With vdW-DF, we obtain for ordered Sc0.5In0.5N (No. 129) (remark: doubtful) a hole conductivity effective mass (directional harmonic mean) of 0.526 m₀. Calculations on wurtzite AlN (P63mc) (+2% biaxial strain in the (0001) plane, other dimensions held) with PBEsol+D3 yield a hole conductivity effective mass (directional harmonic mean) of 0.619 m₀. Calculations on Cs2NaYBr6 (No. 225) (lattice parameters set to Cs2NaYCl6 values) with r2SCAN (remark: doubtful) yield a hole conductivity effective mass (directional harmonic mean) of 1.093 m₀. Calculations on smithsonite (zinc carbonate) with PBEsol yield a hole conductivity effective mass (directional harmonic mean) of 1.660 m₀, a Voigt–Reuss–Hill shear modulus of 55.32 GPa, a polycrystalline Young's modulus (Hill) of 145.5 GPa, a second-order elastic constant C11 of 258.1 GPa and a second-order elastic constant C12 of 116.7 GPa. With PBEsol, we obtain for ordered Sn0.5Si0.5O2 (No. 82) ([001] axis strained uniaxially by -3.6%) (remark: doubtful) a hole conductivity effective mass (directional harmonic mean) of 4.230 m₀. With PBEsol, we obtain for magnesium oxide a hole conductivity effective mass (directional harmonic mean) of 0.843 m₀, a Voigt–Reuss–Hill shear modulus of 124.9 GPa, a polycrystalline Young's modulus (Hill) of 296.4 GPa, a second-order elastic constant C11 of 292.0 GPa and a second-order elastic constant C12 of 90.36 GPa. Experiment gives it a shear modulus of 129.4 GPa (periclase, 298 K, Voigt-Reuss-Hill average), a Young's modulus of 310 GPa (ceramic, typical value), a C11 of 286 GPa (single crystal, 293 K, ultrasonic) and a C12 of 95.1 GPa (rock salt, single crystal, 300 K, Brillouin light scattering with XRD). Calculations on rutile SnO2 (P42/mnm) (+3% biaxial strain in the (001) plane) with mBJ yield a hole conductivity effective mass (directional harmonic mean) of 1.865 m₀. With r2SCAN, we obtain for ordered Mg0.25Zn0.75Se (No. 121) a hole conductivity effective mass (directional harmonic mean) of 0.345 m₀. With PBEsol, we obtain for rocksalt barium telluride (+1.5% axial strain along [110] at fixed cross-section) a hole conductivity effective mass (directional harmonic mean) of 0.368 m₀, an E_strained − E_unstrained of 1.434 meV atom⁻¹ and a σ_uniaxial (tensile > 0) of 0.790 GPa. Calculations on Li6BiSb (P4/mmm) (1 + 1 superlattice) with PBE yield a hole conductivity effective mass (directional harmonic mean) of 0.242 m₀. With r2SCAN, we obtain for ZnO (F-43m) (-1.2% uniaxial strain along [110]) a hole conductivity effective mass (directional harmonic mean) of 0.501 m₀, an E_strained − E_unstrained of 0.609 meV atom⁻¹ and a σ_uniaxial (tensile > 0) of -1.317 GPa. Experimentally, unstrained ZnO (wurtzite, P63mc) has a hole mass of 0.59 m_e. Calculations on cubic potassium calcium fluoride with PBE (remark: doubtful) yield a hole conductivity effective mass (directional harmonic mean) of 3.846 m₀.